Crystal	Symmetry	Case	Functional	Remark	Cell volume per atom [Å³ per atom]	measured
ZnSiN2	P3m1, No. 156	under 9 GPa	PET-MAD-S 1.6 (machine-learned potential)	-	10	-
W2CuAl	Pmmm	-	DFT-PBEsol	-	14	-
Mg3MoO6	R3	-	DFT (r2SCAN)	-	10	-
LaYMo2N6	Pm, No. 6	-1.2% uniaxial strain parallel to [001]	DFT-PBEsol	-	16	-
BaAu2P4	I4/mmm, No. 139	-	rMS-RPBEl	-	22	BaAu2P4 (Fddd): volume 22.54 Å³/atom (293 K, diffraction)
4H-Ag	P63/mmc	+2.4% uniaxial strain along [11-20]	DFT (LDA)	-	16	unstrained Ag (P63/mmc): volume 18.04 Å³/atom (diffraction)
W3Ge	Pm-3n, No. 223	-	SevenNet-l3i5 (machine-learned potential)	-	16	-
VNbRh6	P4/mmm, No. 123	-	hybrid DFT (HSE06)	-	14	-
ordered In0.25Ga0.5Al0.25As	P-42m, No. 111	-	PET-OMat-S (machine-learned potential)	-	25	-
YCd2SbO6	R3	-	DFT-PBEsol	-	13	-
In3Al2Bi2	C2/m, No. 12	-	DFT (LDA)	-	25	-
ordered InP0.5As0.5	Pmc21, No. 26	-	PET-OMat-S (machine-learned potential)	-	28	-
B2 PdAl	Pm-3m, No. 221	-1.2% isotropic strain within the (001) plane	r2SCAN+rVV10	doubtful: the k-mesh, or the interpolation on it, may be too coarse	14	-
Pt4Pd6LiCu	I4/mmm, No. 139	-	DFT-PBEsol	-	14	-
Ca2Rh3Cu	R-3m	-	r2SCAN+rVV10	-	17	-
HfZr2MoN4	P3m1, No. 156	-	N12	-	11	-
Sc2SiTe	R-3m, No. 166	-	DFT (r2SCAN)	-	23	-
NbWMo3	Cmcm, No. 63	-	DFT (r2SCAN)	-	16	-
Lu4N2S2Se	C2/m	-	PET-MAD-S 1.6 (machine-learned potential)	-	20	-
Al5P2AsBi2	I-4m2, No. 119	-	DFT (LDA)	-	24	-
Sc2InAlN4	P3m1	-	DFT-PBEsol	-	13	-
RuRhInSn	F-43m	-	HISS	-	16	-
MoSi2-type Ti2Pd	I4/mmm	-	hybrid DFT (HSE06)	-	16	volume 16.00 Å³/atom (diffraction)
NbAuLi	Cmme, No. 67	under 12 GPa	DFT (r2SCAN)	-	15	-
LuSi2TaO8	I-4	-	DFT-PBEsol	-	10	-
ordered In0.6Ga0.2Al0.2As	Cm, No. 8	under 4 GPa	DFT (r2SCAN)	-	25	-
Rh5Cd	P4/mmm	+2.4% uniaxial strain along [110]	hybrid DFT (HSE06)	-	15	-
beta-BaZrP2O8	-	-	hybrid DFT (HSE06)	-	15	-
ordered Hf2.5Zr0.5As4	I-4, No. 82	-	DFT (r2SCAN)	-	19	-
V3Mo3Si2	R32, No. 155	-	hybrid DFT (HSE06)	-	13	-
La2MnCo3Ge4	C222, No. 21	-	DFT-PBEsol	doubtful	17	-
BrF5	Cmc21, No. 36	under 4.5 GPa	PBEsol+D3(BJ)	-	12	-